Calculated properties

- anti-CdCl2-type Cs₂O [R3̄m, rhombohedral], (0001) biaxial strain, ε = +3%: r2SCAN+D3(BJ) (remark: doubtful: it relaxed to a cell whose proportions differ from the given one's by over 8%) average volume per atom 33.6 Å³ per atom; vs lab value: unstrained Cs2O (R-3m): volume 33.10 Å³/atom (diffraction)
- Pt₂Zr [Immm, orthorhombic]: r2SCAN+rVV10 average volume per atom 17.3 Å³ per atom
- In₂ZnCuY [I4mm, tetragonal]: PBEsol average volume per atom 20.0 Å³ per atom
- Fe2NiB [I-4]: r²SCAN average volume per atom 9.7 Å³ per atom